formula  symmetry  case  lab value  method  remark  volume [Å³/atom]
wurtzite AlAs  P63mc, No. 186  -2% uniaxial strain along [0001]  unstrained AlAs (F-43m): volume 22.67 Å³/atom (diffraction)  GGA-PBEsol  -  22.6
Mn14CrCo  P4/mmm  -  -  MACE-MPA-0 (machine-learned potential)  -  11.3
SnGe4S5  Immm  -  -  PET-MAD-S 1.6 (machine-learned potential)  -  20.9
In5C3N  P63mc  -  -  PET-OMAD-S (machine-learned potential)  -  16.6
orthorhombic Al8Cu3Ni  C222, No. 21  at 12 GPa  -  EAM (force field)  -  13.8
orthorhombic Hf3O8Zr  Amm2, No. 38  +3% biaxial strain in the (001) plane  -  PET-MAD-S 1.6 (machine-learned potential)  -  11.7
monoclinic HfO5W  Pm, No. 6  +2% biaxial strain in the (001) plane  -  GGA-PBEsol  -  13.1
monoclinic PtSSe  Pm, No. 6  Pm order with 50% unlike pairs  -  rev-vdW-DF2  -  20.4
trigonal AsB4NP2  P3m1, No. 156  at 2.5 GPa  -  TPSS  -  10.7
cubic AuF6I  Fm-3m, No. 225  -  -  PET-MAD-S 1.6 (machine-learned potential)  -  21.3
L12-ordered AgCu3  -  -  -  EAM (force field)  -  13.5
tetragonal Al5CuRh4  P4/mmm, No. 123  -  -  MACE-MPA-0 (machine-learned potential)  -  13.4
rhombohedral Mg2S7Zn5  R3m, No. 160  -  -  HISS  -  20.4
tetragonal O6RuTaTi  P42nm, No. 102  -0.5% biaxial strain in the (001) plane  -  r²SCAN  -  11.0
tetragonal Mn3Pd5  P4/mmm, No. 123  spins ferromagnetic  -  GGA-PBEsol  -  14.4
B19 IrW  -  -  volume 14.78 Å³/atom (diffraction)  r²SCAN+D3(BJ)  -  14.7
rock-salt SeSn  -  +0.75% biaxial strain in the (111) plane  unstrained SeSn (Fm-3m): volume 27.27 Å³/atom (diffraction)  revM06  -  27.5
orthorhombic NiPt7Sn  Imm2, No. 44  -  -  MACE-MPA-0 (machine-learned potential)  -  15.7
hexagonal HgLuPb  P63/mmc, No. 194  -  -  MACE-MPA-0 (machine-learned potential)  -  26.4
monoclinic Cu2K2S4Zr  C2/m, No. 12  -  -  r²SCAN  -  20.7
CdAl4Sb4Se  R3m  -  -  HSE  -  29.3
tetragonal H4NiTl2  I4/mmm, No. 139  -  -  PET-OMat-S (machine-learned potential)  -  15.0
Ta3V2CN4  P3m1  -  -  r²SCAN  -  10.1
hexagonal PoTi  P63/mmc, No. 194  -  volume 22.66 Å³/atom (diffraction)  rev-vdW-DF2  -  24.2
tetragonal AuCaGaLa  P42/mmc, No. 131  -  -  r²SCAN  -  25.7
SrFeHgGa2  P4/mmm  -  -  r²SCAN  not the ground state; doubtful  21.6
TaVSi6C8  Pm  +1.5% uniaxial strain along [100]  -  r²SCAN  -  11.1
Y3Sc2GaN6  Pmm2  -  -  r²SCAN  -  12.8
monoclinic Br2I6NbTa  C2, No. 5  +0.75% uniaxial strain along [010]  -  r²SCAN+D3(BJ)  -  34.8
orthorhombic CO2  Pbcn, No. 60  at 4 GPa  CO2 (Pa-3) at ambient pressure: volume 14.82 Å³/atom (150 K, diffraction)  rVV10  -  11.6
In2Ga2P3Sb  Cm  -  -  r²SCAN  -  25.1
monoclinic AsGaP3Sb3  Pm, No. 6  -  -  r²SCAN  doubtful: it relaxed to a cell whose proportions differ from the given one's by over 8%  24.2